Relaxed structures from a DFT study of Se on F's site in AlF3 (R-3c)

They can include metastable forms and reference structures, such as a clean host or a free molecule. Learned potentials proposed many of the starting structures, and made any amorphous part.

A periodic cell (Al38F113Se, charge +3), relaxed in r2SCAN:
152
Lattice="0 0 -12.4844 7.326 9.8692 4.1615 12.21 -1.4099 -4.1615" pbc="T T T"
F 12.614 0.034 -15.622
Al 12.229 1.396 -14.519
F 6.376 0.315 -13.56
F 8.791 1.076 -13.554
F 11.226 0.31 -13.509
F 13.697 0.982 -13.534
F 11.82 2.797 -13.485
Al 4.969 0.049 -12.559
Al 9.758 -0.038 -12.506
Al 12.224 4.24 -12.475
F 10.784 -1.128 -11.486
F 8.299 -0.36 -11.477
F 5.341 1.433 -11.473
F 10.194 1.35 -11.456
F 8.32 3.129 -11.455
F 12.66 5.687 -11.491
F 18.069 8.135 -11.46
F 3.353 -0.003 -11.399
F 3.437 3.124 -11.414
F 13.235 3.184 -11.426
F 5.885 3.904 -11.441
F 10.774 3.88 -11.438
F 15.646 3.943 -11.429
F 15.654 7.386 -11.45
Al 9.759 2.743 -10.462
Al 12.258 7.095 -10.451
Al 4.894 2.834 -10.41
Al 14.656 2.886 -10.359
Al 17.092 7.026 -10.416
F 11.809 -0.021 -9.458
F 11.259 5.881 -9.487
F 6.853 -0.006 -9.351
F 8.737 1.735 -9.368
F 13.649 1.746 -9.385
F 11.181 2.475 -9.38
F 4.425 4.234 -9.37
F 9.265 4.175 -9.397
F 6.302 6.006 -9.367
F 13.628 6.723 -9.351
F 8.719 6.793 -9.411
F 16.693 8.419 -9.367
F 3.888 1.712 -9.347
F 6.308 2.502 -9.348
F 14.183 4.254 -9.32
F 16.09 5.975 -9.335
F 11.759 8.445 -9.298
Al 9.76 5.645 -8.699
Al 12.203 1.35 -8.391
Al 4.827 5.675 -8.366
Al 7.302 1.404 -8.333
Al 14.64 5.655 -8.307
Al 2.522 1.53 -8.215
F 1.056 0.955 -7.401
F 13.189 0.317 -7.302
F 3.466 0.354 -7.271
F 8.297 0.368 -7.276
F 5.878 1.121 -7.255
F 10.759 1.071 -7.347
F 12.655 2.757 -7.318
F 7.755 2.851 -7.26
F 5.834 4.554 -7.336
F 13.117 5.297 -7.257
F 10.254 6.675 -7.345
F 5.304 7.039 -7.294
F 14.994 7.049 -7.26
F 13.133 8.834 -7.25
F 2.922 2.892 -7.231
F 15.585 4.561 -7.235
F 8.363 5.31 -7.207
F 8.248 8.92 -7.22
F 10.658 4.416 -7.145
Al 9.744 0.029 -6.287
Al 12.318 4.083 -6.268
Al 7.127 4.155 -6.264
Al 4.906 0.061 -6.158
Al 14.606 8.472 -6.244
Al 9.764 5.605 -5.991
Se 9.744 8.977 -6.003
F 9.36 1.525 -5.257
F 8.917 4.142 -5.251
F 11.416 5.71 -5.262
F 6.397 8.008 -5.257
F 11.169 -0.254 -5.231
F 14.193 1.424 -5.183
F 4.409 1.461 -5.174
F 6.331 3.087 -5.153
F 3.889 3.944 -5.164
F 6.799 5.52 -5.164
F 16.608 5.638 -5.187
F 13.554 7.359 -5.203
F 18.497 7.362 -5.247
F 16.033 8.131 -5.22
F 6.335 -0.24 -5.129
F 11.261 3.179 -5.132
F 13.639 3.94 -5.15
F 8.851 6.792 -5.092
F 11.387 8.49 -4.956
Al 12.127 -1.333 -4.208
Al 17.044 7.07 -4.189
Al 4.844 2.832 -4.097
Al 9.832 2.77 -4.08
Al 14.653 2.806 -4.106
Al 7.218 6.924 -4.077
Al 12.246 7.198 -4.008
F 8.327 2.545 -3.179
F 13.157 5.952 -3.153
F 7.79 8.385 -3.214
F 17.488 8.479 -3.155
F 2.83 0.021 -3.116
F 7.81 0.037 -3.135
F 10.775 1.724 -3.06
F 5.881 1.756 -3.093
F 3.412 2.51 -3.087
F 13.211 2.486 -3.083
F 5.29 4.245 -3.092
F 15.062 4.237 -3.105
F 10.185 4.264 -3.138
F 5.792 6.72 -3.094
F 15.6 6.743 -3.147
F 10.738 6.755 -3.127
F 8.232 5.898 -2.992
F 12.748 8.486 -2.944
Al 2.403 1.422 -2.075
Al 7.356 1.431 -2.103
Al 14.63 5.667 -2.086
Al 7.319 9.808 -2.13
Al 4.823 5.627 -2.028
Al 9.748 5.639 -2.014
F 3.874 1.061 -1.054
F 6.917 2.82 -1.053
F 13.637 4.588 -1.051
F 11.206 5.291 -1.051
F 16.07 5.346 -1.062
F 14.211 7.095 -1.058
F 16.094 8.847 -1.052
F 8.749 9.505 -1.095
F 1.402 0.353 -1.028
F 3.849 4.54 -1.003
F 8.78 4.547 -0.991
F 6.294 5.306 -1.027
F 9.359 7.056 -1.016
F 11.2 8.837 -1.009
Al 7.313 4.229 0.003
Al 9.753 8.486 0.008
Al 14.678 8.492 -0.002
F 5.824 7.402 1.017
F 8.29 8.143 1.007
F 7.729 5.649 1.056
F 10.773 7.427 1.073
F 13.239 8.191 1.055
Al 7.24 7.098 2.022
F 6.874 8.5 3.107

A periodic cell (Al38F113Se, atomic moments summing to 0.7 μB), relaxed in r2SCAN with forces of up to 0.14 eV/Å left:
152
Lattice="0 0 -12.4844 7.326 9.8692 4.1615 12.21 -1.4099 -4.1615" pbc="T T T"
F 12.645 0.03 -15.647
Al 12.216 1.476 -14.574
F 11.739 2.89 -13.559
F 6.297 0.341 -13.532
F 11.172 0.443 -13.548
F 8.732 1.054 -13.515
F 13.646 1.328 -13.447
Al 4.875 -0.013 -12.488
Al 9.783 0.008 -12.493
Al 12.213 4.242 -12.482
F 10.853 -1.03 -11.468
F 8.334 3.133 -11.461
F 12.662 5.644 -11.451
F 8.369 -0.362 -11.44
F 5.262 1.395 -11.428
F 10.199 1.405 -11.447
F 13.231 3.179 -11.435
F 5.89 3.873 -11.443
F 10.784 3.888 -11.436
F 15.661 3.956 -11.412
F 15.693 7.411 -11.449
F 18.179 8.077 -11.422
Al 12.222 -1.376 -10.358
Al 4.866 2.824 -10.4
Al 9.766 2.797 -10.42
Al 14.654 2.894 -10.354
Al 12.217 7.037 -10.406
Al 17.11 7.033 -10.403
Se 1.222 0.002 -9.36
F 6.897 0.001 -9.37
F 8.75 1.73 -9.38
F 6.3 2.473 -9.363
F 11.188 2.473 -9.36
F 4.449 4.244 -9.363
F 9.308 4.185 -9.387
F 11.197 5.919 -9.422
F 6.306 5.978 -9.37
F 16.06 5.997 -9.367
F 8.753 6.661 -9.385
F 11.785 8.442 -9.371
F 16.734 8.457 -9.366
F 11.727 -0.015 -9.28
F 3.836 1.803 -9.336
F 13.637 1.795 -9.346
F 14.195 4.273 -9.338
F 13.634 6.727 -9.343
Al 9.767 5.565 -8.374
Al 7.322 1.406 -8.33
Al 12.204 1.421 -8.311
Al 4.876 5.646 -8.324
Al 14.647 5.662 -8.3
Al 2.445 1.597 -8.199
F 8.393 8.583 -7.58
F 10.297 6.929 -7.352
F 8.338 0.339 -7.293
F 3.448 0.412 -7.257
F 13.234 0.353 -7.295
F 5.901 1.067 -7.278
F 7.748 2.814 -7.295
F 12.645 2.823 -7.275
F 10.778 4.506 -7.319
F 5.887 4.564 -7.294
F 15.666 4.579 -7.281
F 8.34 5.276 -7.297
F 13.21 5.319 -7.269
F 5.316 7.05 -7.294
F 15.082 7.054 -7.266
F 13.239 8.803 -7.296
F 10.778 9.454 -7.308
F 10.783 1.091 -7.248
F 2.974 2.938 -7.214
F 1.064 1.286 -6.99
Al 9.771 8.271 -6.366
Al 7.317 4.214 -6.252
Al 4.875 0.013 -6.239
Al 9.763 0.003 -6.242
Al 12.204 4.227 -6.246
Al 14.653 8.463 -6.235
F 8.763 7.128 -5.283
F 6.302 -0.343 -5.199
F 11.181 -0.349 -5.189
F 4.457 1.427 -5.194
F 9.331 1.409 -5.199
F 14.238 1.419 -5.209
F 6.308 3.132 -5.22
F 11.193 3.161 -5.208
F 8.748 3.882 -5.207
F 13.646 3.901 -5.215
F 6.853 5.57 -5.172
F 11.776 5.627 -5.203
F 16.662 5.643 -5.204
F 13.625 7.398 -5.204
F 18.509 7.399 -5.215
F 6.29 8.013 -5.184
F 11.163 8.066 -5.23
F 16.075 8.123 -5.189
F 3.872 3.952 -5.145
Al 4.889 2.835 -4.157
Al 9.761 2.822 -4.166
Al 14.653 2.834 -4.174
Al 7.334 6.981 -4.156
Al 12.193 7.045 -4.164
Al 17.091 7.05 -4.16
F 13.209 2.513 -3.152
F 2.871 -0.002 -3.12
F 7.742 0.002 -3.123
F 5.893 1.748 -3.127
F 10.786 1.76 -3.147
F 3.464 2.486 -3.115
F 8.337 2.477 -3.116
F 5.324 4.227 -3.103
F 10.188 4.228 -3.119
F 15.072 4.241 -3.13
F 8.326 5.946 -3.09
F 13.216 5.992 -3.121
F 5.907 6.7 -3.095
F 10.766 6.701 -3.12
F 15.662 6.715 -3.117
F 7.761 8.429 -3.082
F 12.589 8.473 -3.137
F 17.516 8.46 -3.119
Al 2.448 1.42 -2.092
Al 7.317 1.409 -2.084
Al 4.886 5.641 -2.073
Al 9.772 5.629 -2.065
Al 14.65 5.645 -2.083
F 1.415 0.359 -1.082
F 3.861 1.058 -1.036
F 6.892 2.816 -1.046
F 3.877 4.572 -1.041
F 8.765 4.555 -1.028
F 13.642 4.574 -1.046
F 6.313 5.295 -1.027
F 11.203 5.33 -1.022
F 16.081 5.307 -1.043
F 9.346 7.044 -1.035
F 14.23 7.052 -1.038
F 11.189 8.81 -1.044
F 16.074 8.804 -1.048
F 8.742 9.512 -0.999
Al 7.322 4.215 -0.002
Al 9.775 8.449 0.01
Al 14.652 8.461 -0.002
F 3.439 3.172 1.04
F 7.743 5.617 1.039
F 5.898 7.368 1.005
F 10.796 7.385 1.032
F 13.233 8.115 1.049
F 8.351 8.097 1.05
Al 7.318 7.032 2.066
F 6.845 8.47 3.035
Al 7.336 9.834 4.113

A periodic cell (Al38F113Se, charge +2, atomic moments summing to 0.8 μB), relaxed in r2SCAN with forces of up to 0.12 eV/Å left:
152
Lattice="0 0 -12.4844 7.326 9.8692 4.1615 12.21 -1.4099 -4.1615" pbc="T T T"
F 12.747 -0.192 -15.322
Al 12.182 1.535 -14.532
F 6.29 0.335 -13.541
F 11.136 0.501 -13.522
F 8.715 1.055 -13.514
F 11.782 2.911 -13.53
F 13.625 1.133 -13.417
Al 4.886 -0.005 -12.49
Al 9.722 0.02 -12.477
Al 12.233 4.281 -12.444
F 10.854 -1.016 -11.466
F 8.351 3.125 -11.488
F 15.669 7.408 -11.455
F 3.423 -0.353 -11.39
F 8.339 -0.362 -11.434
F 5.28 1.391 -11.434
F 10.198 1.395 -11.434
F 13.253 3.175 -11.435
F 5.907 3.879 -11.443
F 10.801 3.884 -11.424
F 15.672 3.96 -11.403
F 12.687 5.663 -11.425
F 18.179 8.051 -11.424
Al 4.89 2.825 -10.423
Al 9.763 2.796 -10.418
Al 17.052 7.009 -10.426
Al 12.216 7.057 -10.393
Al 12.187 -1.319 -10.312
Al 14.66 2.931 -10.325
F 6.881 -0.014 -9.364
F 3.792 1.725 -9.398
F 8.743 1.714 -9.396
F 13.644 1.788 -9.355
F 6.281 2.451 -9.358
F 4.429 4.201 -9.351
F 9.283 4.178 -9.396
F 6.308 5.948 -9.395
F 11.195 5.912 -9.431
F 16.04 5.992 -9.371
F 8.759 6.673 -9.364
F 16.773 8.449 -9.364
Se 0.72 -0.017 -9.346
F 11.761 0.041 -9.306
F 11.183 2.489 -9.339
F 14.171 4.287 -9.315
F 13.62 6.752 -9.312
F 11.743 8.445 -9.333
Al 9.776 5.534 -8.392
Al 7.327 1.383 -8.338
Al 12.216 1.465 -8.282
Al 4.881 5.627 -8.338
Al 14.635 5.675 -8.282
Al 2.554 1.643 -8.162
F 10.342 6.913 -7.37
F 8.408 8.671 -7.394
F 8.344 0.32 -7.295
F 3.42 0.358 -7.327
F 13.229 0.356 -7.281
F 5.882 1.068 -7.292
F 7.772 2.788 -7.315
F 12.674 2.843 -7.256
F 5.901 4.55 -7.312
F 10.79 4.501 -7.32
F 15.696 4.6 -7.29
F 8.362 5.274 -7.287
F 5.313 7.042 -7.31
F 15.086 7.062 -7.255
F 13.207 8.796 -7.279
F 10.798 1.085 -7.235
F 1.076 1.208 -7.162
F 3.017 2.96 -7.187
F 13.219 5.335 -7.232
Al 9.879 8.231 -6.397
Al 7.332 4.164 -6.287
Al 4.888 0.014 -6.233
Al 9.765 0 -6.241
Al 12.207 4.242 -6.227
Al 14.641 8.455 -6.223
F 8.743 7.297 -5.317
F 18.532 7.375 -5.277
F 6.306 -0.328 -5.202
F 4.424 1.439 -5.229
F 9.343 1.404 -5.199
F 14.228 1.421 -5.204
F 6.305 3.116 -5.243
F 11.197 3.171 -5.197
F 8.751 3.873 -5.21
F 13.626 3.907 -5.164
F 6.876 5.531 -5.206
F 16.68 5.647 -5.208
F 11.748 5.662 -5.204
F 13.604 7.398 -5.201
F 6.261 7.942 -5.216
F 11.116 8.141 -5.16
F 16.083 8.125 -5.185
F 11.203 -0.324 -5.129
F 3.875 3.972 -5.132
Al 4.891 2.838 -4.164
Al 9.765 2.817 -4.172
Al 14.675 2.832 -4.179
Al 7.302 6.896 -4.213
Al 17.096 7.047 -4.16
Al 12.211 7.041 -4.136
F 7.89 8.665 -3.437
F 10.835 1.72 -3.174
F 2.83 0.005 -3.122
F 7.748 0.002 -3.128
F 5.893 1.75 -3.146
F 13.255 2.412 -3.117
F 3.473 2.487 -3.111
F 8.361 2.466 -3.111
F 10.196 4.223 -3.114
F 15.069 4.223 -3.115
F 5.348 4.252 -3.128
F 8.376 6.035 -3.132
F 13.226 5.981 -3.118
F 5.968 6.75 -3.069
F 10.786 6.705 -3.105
F 15.678 6.709 -3.116
F 12.599 8.475 -3.127
F 17.556 8.458 -3.12
Al 2.451 1.432 -2.087
Al 7.307 1.408 -2.098
Al 4.898 5.643 -2.073
Al 9.797 5.63 -2.054
Al 14.661 5.646 -2.078
F 6.887 2.815 -1.061
F 3.88 4.574 -1.057
F 8.756 4.562 -1.067
F 16.092 5.29 -1.052
F 11.176 8.829 -1.057
F 8.738 9.495 -1.076
F 1.414 0.377 -1.008
F 3.847 1.051 -1.019
F 13.652 4.582 -1.031
F 6.323 5.299 -1.034
F 11.212 5.337 -1.003
F 9.338 7.051 -1.045
F 14.233 7.058 -1.041
F 16.09 8.798 -1.043
Al 7.332 4.207 -0.018
Al 9.777 8.444 0.007
Al 14.641 8.47 -0.008
F 3.465 3.161 1.025
F 7.779 5.605 1.023
F 5.921 7.376 0.996
F 10.799 7.395 1.033
F 8.347 8.101 1.04
F 13.224 8.137 1.058
Al 7.335 6.993 2.046
F 6.887 8.419 3.072
Al 7.307 9.791 4.079

A periodic cell (Al38F113Se, charge +5), relaxed in r2SCAN:
152
Lattice="0 0 -12.4844 7.326 9.8692 4.1615 12.21 -1.4099 -4.1615" pbc="T T T"
F 12.739 -0.255 -15.509
Al 12.203 1.433 -14.482
F 6.492 0.295 -13.622
F 8.85 1.082 -13.609
F 11.258 0.29 -13.531
F 13.689 0.949 -13.503
F 11.829 2.808 -13.478
Al 5.092 0.063 -12.683
Al 9.752 -0.036 -12.511
Al 12.241 4.256 -12.445
F 10.798 -1.125 -11.513
F 8.29 -0.365 -11.495
F 2.905 0.404 -11.526
F 5.239 1.367 -11.471
F 10.194 1.354 -11.474
F 8.322 3.128 -11.457
F 5.871 3.853 -11.47
F 12.685 5.688 -11.468
F 15.723 7.4 -11.493
F 18.188 8.081 -11.483
F 3.419 3.087 -11.422
F 13.265 3.188 -11.41
F 10.786 3.886 -11.442
F 15.668 4.022 -11.384
Al 9.762 2.753 -10.466
Al 12.28 7.103 -10.455
Al 4.868 2.831 -10.428
Al 17.107 7.007 -10.416
Se 1.943 -0.19 -10.293
Al 14.677 2.977 -10.3
F 11.816 -0.027 -9.48
F 11.277 5.935 -9.453
F 6.807 0.022 -9.387
F 3.745 1.623 -9.358
F 13.682 1.743 -9.412
F 8.711 1.752 -9.387
F 6.233 2.482 -9.353
F 11.199 2.466 -9.413
F 4.387 4.199 -9.353
F 9.321 4.182 -9.382
F 6.31 5.959 -9.386
F 8.712 6.768 -9.415
F 16.73 8.437 -9.415
F 14.149 4.302 -9.282
F 16.1 5.997 -9.326
F 13.645 6.765 -9.333
F 11.768 8.482 -9.325
Al 9.786 5.66 -8.664
Al 12.21 1.344 -8.433
Al 7.277 1.423 -8.356
Al 4.854 5.654 -8.347
Al 14.651 5.693 -8.284
Al 2.535 1.694 -8.028
F 1.064 0.991 -7.391
F 10.748 1.086 -7.395
F 12.681 2.745 -7.367
F 13.182 0.31 -7.318
F 3.422 0.389 -7.269
F 8.254 0.362 -7.318
F 5.849 1.12 -7.278
F 7.756 2.856 -7.281
F 5.843 4.532 -7.339
F 10.225 6.777 -7.31
F 5.365 7.03 -7.286
F 13.101 8.853 -7.292
F 3.056 3.038 -7.19
F 15.604 4.577 -7.243
F 8.397 5.325 -7.216
F 13.134 5.32 -7.22
F 14.97 7.065 -7.215
F 8.485 8.568 -7.165
F 10.703 4.522 -7.132
Al 9.697 0.074 -6.357
Al 12.353 4.049 -6.319
Al 7.152 4.164 -6.275
Al 4.887 0.054 -6.182
Al 14.569 8.501 -6.248
Al 9.759 5.691 -5.962
F 10.569 8.693 -5.618
F 8.792 -1.012 -5.25
F 11.145 -0.138 -5.263
F 9.348 1.567 -5.31
F 13.334 7.44 -5.25
F 18.458 7.367 -5.259
F 6.433 8.052 -5.264
F 6.329 -0.329 -5.228
F 14.201 1.378 -5.192
F 4.429 1.468 -5.192
F 6.354 3.107 -5.156
F 11.283 3.195 -5.175
F 8.965 4.197 -5.241
F 6.838 5.549 -5.196
F 16.61 5.629 -5.195
F 11.389 5.82 -5.192
F 15.941 8.117 -5.173
F 13.632 3.915 -5.143
F 3.902 3.996 -5.118
F 8.848 6.934 -5.142
Al 11.999 -1.337 -4.415
Al 17.025 7.06 -4.19
Al 4.869 2.843 -4.106
Al 9.873 2.782 -4.119
Al 14.669 2.785 -4.133
Al 7.253 6.936 -4.089
Al 12.274 6.997 -3.935
F 7.841 0.06 -3.222
F 8.381 2.572 -3.205
F 7.809 8.411 -3.225
F 12.544 8.518 -3.157
F 17.482 8.486 -3.161
F 2.82 0.001 -3.129
F 10.84 1.653 -3.141
F 5.914 1.752 -3.121
F 13.228 2.358 -3.103
F 3.43 2.498 -3.102
F 5.313 4.238 -3.084
F 10.263 4.238 -3.129
F 15.072 4.17 -3.074
F 13.205 5.84 -3.111
F 5.83 6.719 -3.104
F 15.598 6.694 -3.139
F 10.735 6.769 -3.105
F 8.291 5.891 -3.047
Al 7.421 1.449 -2.171
Al 2.413 1.413 -2.125
Al 7.301 9.789 -2.119
Al 4.843 5.629 -2.04
Al 9.755 5.607 -2.003
Al 14.689 5.609 -2.043
F 3.893 1.03 -1.088
F 6.933 2.787 -1.074
F 14.231 7.061 -1.067
F 8.735 9.482 -1.096
F 1.349 0.32 -1.049
F 3.849 4.528 -1.023
F 8.783 4.507 -1.019
F 13.676 4.551 -1.011
F 6.3 5.289 -1.031
F 11.233 5.293 -1.05
F 16.123 5.335 -1.047
F 9.352 7.023 -1.012
F 11.189 8.829 -1.043
Al 7.313 4.196 -0.022
Al 9.754 8.456 -0.005
Al 14.7 8.479 -0.037
F 7.735 5.607 1.026
F 5.827 7.394 1.007
F 8.3 8.111 1.011
F 10.804 7.43 1.055
F 13.283 8.192 1.051
Al 7.249 7.026 1.98
F 6.857 8.447 3.078

A periodic cell (Al38F113Se, charge +4, atomic moments summing to 0.8 μB), relaxed in r2SCAN with forces of up to 0.15 eV/Å left:
152
Lattice="0 0 -12.4844 7.326 9.8692 4.1615 12.21 -1.4099 -4.1615" pbc="T T T"
F 12.676 -0.064 -15.566
Al 12.245 1.379 -14.52
F 6.436 0.315 -13.592
F 8.827 1.081 -13.581
F 11.25 0.301 -13.51
F 13.711 0.979 -13.505
F 11.838 2.788 -13.497
Al 5.045 0.047 -12.621
Al 9.771 -0.03 -12.51
Al 12.242 4.232 -12.479
F 10.806 -1.124 -11.496
F 8.311 -0.35 -11.487
F 5.28 1.385 -11.46
F 10.21 1.355 -11.457
F 8.337 3.135 -11.459
F 12.677 5.672 -11.48
F 15.686 7.4 -11.468
F 18.129 8.122 -11.452
F 3.26 -0.15 -11.396
F 3.432 3.11 -11.415
F 13.267 3.174 -11.433
F 5.886 3.87 -11.449
F 10.796 3.879 -11.442
F 15.66 3.994 -11.409
Al 9.774 2.752 -10.464
Al 12.283 7.092 -10.464
Al 4.882 2.826 -10.413
Al 17.102 7.027 -10.422
Al 14.675 2.942 -10.328
F 11.822 -0.013 -9.467
F 11.277 5.921 -9.452
F 6.851 0.003 -9.365
F 3.829 1.67 -9.363
F 8.739 1.752 -9.374
F 13.673 1.755 -9.395
F 6.282 2.485 -9.353
F 11.198 2.483 -9.382
F 4.418 4.219 -9.357
F 9.295 4.196 -9.399
F 6.314 5.999 -9.372
F 8.728 6.807 -9.401
F 16.717 8.425 -9.378
F 14.165 4.286 -9.306
F 16.109 5.98 -9.336
F 13.651 6.746 -9.35
F 11.784 8.458 -9.321
Al 9.773 5.666 -8.684
Al 12.22 1.353 -8.401
Al 4.838 5.681 -8.367
Al 7.306 1.412 -8.343
Al 14.658 5.677 -8.301
Al 2.544 1.646 -8.122
F 1.081 0.981 -7.393
F 10.774 1.079 -7.357
F 13.201 0.311 -7.309
F 3.453 0.366 -7.303
F 8.3 0.375 -7.29
F 5.877 1.13 -7.267
F 12.685 2.757 -7.33
F 7.76 2.865 -7.274
F 5.84 4.566 -7.332
F 10.246 6.757 -7.296
F 5.335 7.05 -7.3
F 15.011 7.061 -7.252
F 8.303 8.748 -7.275
F 13.144 8.835 -7.276
F 3.026 2.97 -7.189
F 10.691 4.474 -7.168
F 15.596 4.568 -7.237
F 8.399 5.323 -7.215
F 13.136 5.319 -7.244
Al 9.748 0.042 -6.309
Al 12.357 4.077 -6.285
Al 7.135 4.16 -6.271
Al 14.619 8.488 -6.251
Al 4.906 0.068 -6.175
Al 9.786 5.583 -5.984
Se 9.637 8.942 -6.032
F 9.368 1.538 -5.277
F 8.937 4.155 -5.254
F 18.5 7.362 -5.256
F 6.428 8.022 -5.262
F 6.338 -0.272 -5.178
F 11.177 -0.217 -5.233
F 14.197 1.413 -5.189
F 4.419 1.477 -5.192
F 6.34 3.106 -5.153
F 11.269 3.192 -5.166
F 6.852 5.546 -5.178
F 16.611 5.638 -5.185
F 11.429 5.717 -5.247
F 13.508 7.386 -5.232
F 16.027 8.136 -5.212
F 13.649 3.938 -5.141
F 3.899 3.987 -5.127
F 8.905 6.865 -5.14
F 11.234 8.395 -5.135
Al 12.11 -1.323 -4.257
Al 17.05 7.071 -4.19
Al 4.857 2.841 -4.095
Al 9.867 2.759 -4.09
Al 14.664 2.798 -4.112
Al 7.21 6.937 -4.062
Al 12.245 7.137 -4.025
F 7.827 0.053 -3.176
F 8.36 2.56 -3.194
F 13.172 5.941 -3.155
F 15.605 6.738 -3.153
F 7.818 8.405 -3.234
F 17.503 8.484 -3.16
F 2.843 0.011 -3.112
F 10.817 1.685 -3.098
F 5.904 1.759 -3.107
F 13.225 2.442 -3.094
F 3.434 2.498 -3.079
F 5.309 4.249 -3.083
F 15.068 4.221 -3.101
F 10.22 4.255 -3.146
F 5.798 6.728 -3.084
F 10.738 6.756 -3.141
F 12.662 8.519 -3.059
F 8.272 5.911 -3.041
Al 2.413 1.416 -2.084
Al 7.396 1.446 -2.135
Al 14.65 5.659 -2.086
Al 7.325 9.813 -2.122
Al 4.827 5.626 -2.02
Al 9.764 5.628 -2.014
F 6.935 2.813 -1.063
F 13.654 4.582 -1.052
F 11.224 5.288 -1.056
F 16.09 5.345 -1.07
F 14.221 7.092 -1.071
F 16.113 8.851 -1.069
F 8.757 9.503 -1.097
F 1.409 0.342 -1.019
F 3.867 1.037 -1.024
F 3.854 4.53 -1.006
F 8.778 4.547 -1.01
F 6.299 5.305 -1.021
F 9.369 7.052 -1.028
F 11.201 8.845 -1.033
Al 7.319 4.222 -0.001
Al 9.766 8.478 0.003
Al 14.695 8.492 -0.024
F 5.834 7.404 1.013
F 8.305 8.134 1.005
F 13.264 8.191 1.043
F 7.737 5.639 1.055
F 10.797 7.421 1.058
Al 7.249 7.087 2.01
F 6.876 8.502 3.093

A periodic cell (Al38F113Se, charge +3), relaxed in r2SCAN:
152
Lattice="0 0 -12.4844 7.326 9.8692 4.1615 12.21 -1.4099 -4.1615" pbc="T T T"
F 12.699 -0.161 -15.355
Al 12.144 1.602 -14.489
F 6.338 0.326 -13.551
F 11.239 0.416 -13.487
F 8.771 1.06 -13.542
F 13.646 1.074 -13.474
F 11.745 2.91 -13.457
F 16.096 5.285 -13.51
Al 4.936 0.029 -12.523
Al 9.713 0.007 -12.463
Al 12.216 4.308 -12.402
F 10.802 -1.05 -11.459
F 5.301 1.419 -11.461
F 10.203 1.395 -11.456
F 8.343 3.119 -11.5
F 5.896 3.904 -11.456
F 18.169 8.077 -11.454
F 8.313 -0.351 -11.44
F 3.441 -0.303 -11.411
F 3.43 3.144 -11.424
F 13.232 3.183 -11.408
F 10.779 3.914 -11.4
F 15.665 3.952 -11.392
F 12.681 5.688 -11.402
F 15.665 7.408 -11.444
Al 4.9 2.846 -10.438
Al 9.751 2.787 -10.426
Al 17.028 7 -10.406
Al 12.207 7.08 -10.378
Al 14.646 2.947 -10.302
Se 0.775 0.002 -9.67
F 6.855 -0.005 -9.363
F 11.856 0.031 -9.431
F 3.832 1.703 -9.41
F 8.73 1.71 -9.399
F 6.284 2.477 -9.373
F 11.176 2.475 -9.36
F 9.261 4.165 -9.394
F 6.313 5.93 -9.377
F 11.18 5.939 -9.406
F 8.752 6.685 -9.353
F 16.769 8.461 -9.382
F 13.649 1.787 -9.342
F 4.426 4.187 -9.324
F 14.151 4.302 -9.303
F 16.034 5.987 -9.34
F 13.61 6.769 -9.293
F 11.737 8.465 -9.311
Al 9.76 5.515 -8.403
Al 7.302 1.409 -8.345
Al 12.205 1.44 -8.313
Al 4.882 5.623 -8.316
Al 14.612 5.68 -8.257
Al 2.611 1.642 -8.185
F 1.054 0.917 -7.544
F 8.286 0.327 -7.301
F 13.189 0.341 -7.262
F 3.438 0.353 -7.337
F 10.755 1.048 -7.319
F 5.859 1.082 -7.297
F 7.744 2.81 -7.303
F 12.634 2.825 -7.259
F 10.77 4.514 -7.306
F 5.897 4.583 -7.263
F 8.357 5.3 -7.287
F 10.272 6.921 -7.336
F 5.313 7.059 -7.298
F 13.185 8.802 -7.26
F 2.943 2.939 -7.167
F 15.619 4.575 -7.242
F 13.185 5.344 -7.222
F 15.08 7.07 -7.243
F 8.371 8.841 -7.171
Al 10.116 8.26 -6.36
Al 9.701 0.028 -6.28
Al 7.338 4.206 -6.26
Al 4.901 0.015 -6.216
Al 12.198 4.232 -6.223
Al 19.467 8.418 -6.173
Al 14.638 8.459 -6.205
F 6.314 -0.311 -5.183
F 11.169 -0.25 -5.189
F 9.332 1.43 -5.22
F 14.197 1.393 -5.168
F 4.437 1.458 -5.236
F 6.311 3.194 -5.195
F 11.203 3.16 -5.181
F 8.767 3.902 -5.214
F 13.617 3.892 -5.158
F 6.998 5.663 -5.213
F 11.752 5.673 -5.193
F 13.649 7.37 -5.163
F 18.483 7.363 -5.179
F 8.805 7.82 -5.169
F 6.261 7.986 -5.197
F 16.074 8.129 -5.165
F 3.864 3.979 -5.127
F 16.62 5.617 -5.15
F 11.286 8.184 -5.136
Al 4.88 2.847 -4.152
Al 9.758 2.834 -4.177
Al 14.645 2.822 -4.148
Al 7.198 6.96 -4.057
Al 12.274 7.01 -4.08
Al 17.047 7.027 -4.116
F 8.386 6.032 -3.169
F 7.662 8.462 -3.159
F 2.795 0.002 -3.103
F 7.772 0.011 -3.132
F 10.8 1.716 -3.13
F 5.893 1.75 -3.144
F 13.213 2.43 -3.094
F 3.447 2.484 -3.113
F 8.357 2.49 -3.122
F 5.301 4.242 -3.092
F 10.212 4.226 -3.109
F 15.056 4.203 -3.08
F 13.218 5.925 -3.069
F 5.819 6.708 -3.051
F 10.788 6.721 -3.118
F 15.634 6.707 -3.077
F 17.513 8.447 -3.084
F 12.639 8.454 -3.075
Al 2.434 1.434 -2.089
Al 7.33 1.417 -2.114
Al 9.798 5.64 -2.061
Al 4.822 5.612 -2.023
Al 14.656 5.622 -2.028
F 6.893 2.806 -1.063
F 8.746 4.573 -1.086
F 9.341 7.059 -1.052
F 8.74 9.519 -1.094
F 1.387 0.354 -0.967
F 3.844 1.054 -1.029
F 3.854 4.522 -1.014
F 13.643 4.56 -0.989
F 6.298 5.298 -1.031
F 11.209 5.344 -0.996
F 14.22 7.05 -1.01
F 16.084 8.812 -1.036
F 11.17 8.851 -1.041
Al 19.403 8.428 -0.199
Al 7.33 4.207 -0.035
Al 9.76 8.455 0.005
Al 14.637 8.475 0.005
F 7.784 5.596 1.017
F 5.883 7.363 1.049
F 10.788 7.413 1.045
F 8.318 8.095 1.034
F 13.222 8.161 1.08
Al 7.327 6.964 2.037
F 6.899 8.384 3.111
